Computed values

| formula | space group | case | theory | remark | result | measured |
|---|---|---|---|---|---|---|
| ordered GaTe0.5Se0.5 | - | freestanding sheet, +1% equibiaxial in-plane strain | revPBE | - | frequency of the lowest Γ-point optical mode (negative values denote imaginary frequencies) 44.09 cm-1 | - |
| SnGe2O6 | C222 | on the lattice of SnSi2O6 | HSE06@PBE | - | computed minimum direct band gap 4.597 eV | - |
| 3R-MoS2 | R3m | - | PBE+D3(BJ) | - | V/N 17.2 Å^3/atom | volume 17.73 Å³/atom (diffraction) |
| ordered MgSn0.5Ge0.5O3 | No. 146 | - | PBEsol | - | hole eff. mass (directional harmonic avg.) 1.895 m₀ | - |
| ordered WSe1.5Te0.5 | - | freestanding sheet, +0.8% equibiaxial in-plane strain | LDA | - | electron effective mass m* 0.30 m₀ | - |
| Pb1 S1 Se1 Zn1 | No. 156 | - | GLLB-SC | - | electron effective mass m* 0.88 m₀ | - |
| Na2CoAlF7 | Imma | - | PBE+U | - | net magnetization 0.00 μB per atom | - |
| NaLiY2Te4 | Cm | - | r2SCAN | - | avg. NN distance at the Te site (6 neighbors) 3.119 angstrom | - |
| Cd2SeTe | R3m | -1.2% biaxial strain in the (0001) plane | PBE | without LO-TO splitting | highest-frequency Γ mode without LO–TO splitting 165 cm-1 | - |
| ordered Zr0.5Ti0.5Ni | No. 6 | - | PBEsol | - | ΔE_f -0.41 eV atom⁻¹ | - |
| Ba1 Bi1 Br1 Se2 | No. 107 | - | PBEsol | - | ΔE_f -1.05 eV atom⁻¹ | - |
| Ag1 N1 O2 | No. 44 | +2.4% strain applied along the [100] axis | HSE06@PBE | - | computed minimum direct band gap 3.371 eV | - |
| hexagonal La2O3 | No. 164 | - | PET-MAD-S 1.6+D3(BJ) (machine-learned potential) | - | V/N 16.1 Å^3/atom | La2O3 (Ia-3): volume 18.62 Å³/atom (diffraction) |
| Ag2 Gd2 Ge3 | No. 11 | - | PBE+U | - | unit-cell parameter a 4.391 angstrom; b-axis length 7.174 angstrom; c 9.640 angstrom; conventional unit cell angle β 103.1 degrees | - |
| GaAl3Sb4 | Pmm2 | at 8 GPa | PBEsol | - | V/N 21.2 Å^3/atom | - |
| As2 Cl12 Cs4 Mg1 | No. 166 | biaxial ε_∥ = +0.5%, (10-10) plane | PBEsol | - | V/N 29.0 Å^3/atom | - |
| Ag3 Hg3 Sn2 | No. 25 | - | PET-OMAD-S (machine-learned potential) | - | shear modulus (VRH average) 5.45 GPa; E_VRH 15.85 GPa | - |
| ordered Cd0.5Mg0.5Te | No. 156 | - | PBEsol+D3(BJ) | - | ΔE_f -0.44 eV atom⁻¹ | - |
| Co8GeSi7 | Pm | - | r2SCAN | doubtful: it includes the strain energy of another functional's geometry | ΔE_f -0.37 eV atom⁻¹ | - |
| Si4 Ta1 V1 | No. 3 | - | PET-OMat-S (machine-learned potential) | - | ΔE_f -0.46 eV atom⁻¹ | - |
| Cd1 O6 Sn5 | No. 25 | fixed Sn5ZnO6 cell | optB88-vdW | - | N(E) within ~0.4 eV of E_F 0.124 states/eV per atom | - |
| Li2 O1 | No. 224 | - | PBE | - | V/N 12.3 Å^3/atom | Li2 O1 (Fm-3m): volume 8.26 Å³/atom (diffraction) |
| wurtzite AlN | No. 186 | - | PBE | doubtful: it includes the strain energy of another functional's geometry | ΔE_f -1.37 eV atom⁻¹ | formation enthalpy -318.4 kJ/mol (wurtzite, 300 K) |
| Hf2P3I3 | Pm | -1% biaxial strain in the (001) plane | PBE+D3(BJ) | - | longest P bond length in the first coordination shell 2.211 angstrom; strain perpendicular to the (001) plane 0.622 % | - |
| rhombohedral Al4C3 | - | +2% strain applied along the [0001] axis | PBEsol | without LO-TO splitting | highest-frequency Γ mode without LO–TO splitting 812 cm-1 | Al4C3 (R-3m): highest zone-centre phonon 864 cm⁻¹ (the highest of six Raman-active modes, at room temperature, by Raman spectroscopy, on a powder) |
| ordered In0.25Ga0.25Al0.5P | No. 160 | under biaxial strain of -3% in the (0001) plane, other dimensions fixed | PET-OMAD-S (machine-learned potential) | without LO-TO splitting | highest-frequency Γ mode without LO–TO splitting 478 cm-1 | - |
| V2TaMoSi4 | Pmm2 | - | SevenNet-l3i5 (machine-learned potential) | doubtful: it relaxed to a cell whose proportions differ from the given one's by over 8% | V/N 14.4 Å^3/atom | - |
| Sc2YAlO6 | R3 | - | r2SCAN | - | ΔE_f -3.71 eV atom⁻¹ | - |
| ZrTaF6 | Fm-3m | - | PBEsol | - | V/N 17.6 Å^3/atom | - |
| ordered InSe0.875S0.125 | No. 8 | - | PBE+D3(BJ) | - | computed minimum direct band gap 0.339 eV | - |
| delta-WN | No. 187 | - | PET-OMat-S (machine-learned potential) | - | shear modulus (VRH average) 136.8 GPa; E_VRH 365.7 GPa; E − E_WZ -29.89 meV atom⁻¹; ν (Hill average) 0.337; polycrystalline longitudinal sound velocity 5.922 km/s; shear sound speed (polycrystalline) 2.938 km/s | WN (phase not stated): Young's modulus 390 GPa (single crystal) |
| Ru1 Ta1 Te4 | No. 10 | - | rev-vdW-DF2 | - | ρ_calc 8.371 g/cm3; average nearest-neighbor distance ⟨d_NN⟩ 2.708 angstrom; unit-cell parameter a 6.130 angstrom; b-axis length 3.730 angstrom; c 6.877 angstrom; conventional unit cell angle β 91.45 degrees | - |